GGA-PBE run on BaCd₂CSe [P3m1] finished: unit cell dimension a = 4.276 Å, lattice constant c = 7.701 Å, mass density = 6.171 g/cm³, mean nearest-neighbour distance = 2.600 Å, shortest Se–neighbor distance in the first coordination shell = 2.838 Å, longest Se–neighbour distance in the first coordination sphere = 2.838 Å
PET-OMat-S+D3(BJ) (machine-learned potential) run on GaAlAsSb [Pmm2], -1.5% uniaxial deformation along [100] finished: atomic volume = 25.6 Å³ per atom
optB86b-vdW run on cristobalite-type BAsO₄ [I4̄], -1.5% (001) biaxial strain finished: atomic volume = 11.3 Å³ per atom; vs expt.: unstrained BAsO4 (I-4): volume = 11.26 Å³/atom (diffraction)
LDA run on Ni₉Ga₃C [P4/mmm] finished: N(E) within ~0.4 eV of E_F = 0.696 states/eV per atom
LDA run on RbCdI₃ [P6₃mc] finished: formation energy from the elements = -1.24 eV/atom
SevenNet-0+D3(BJ) (machine-learned potential) run on Ba₃HfTi₂O₉ [Cmm2] finished: bulk modulus B_0 = 137 GPa
GGA-PBEsol run on MgO [P4₂/mnm], +2% uniaxial deformation along [001] finished: hole effective mass (harmonic mean over directions) = 1.984 m0, strain energy E_s = 1.710 meV/atom, longitudinal stress in uniaxial tension (+) or compression (−) = 2.272 GPa
PBE+D3(BJ) run on ZrTiS₂Se₂ [P3m1] finished: frequency of the lowest Γ-point optical mode (negative values denote imaginary frequencies) = 35.52 cm-1
rSCAN run on GeSb₂Te₄ [I4̄m2] finished: atomic volume = 31.9 Å³ per atom
MACE-MPA-0 (machine-learned potential) run on HfVS₄ [Pc] finished: formation energy from the elements = -1.02 eV/atom
PET-MAD-S 1.6 (machine-learned potential) run on BaPtIn [P-6m2] finished: atomic volume = 29.9 Å³ per atom
GGA-PBEsol run on SrCaHf₂O₆ [P4/mmm] finished: electron band mass = 0.48 m0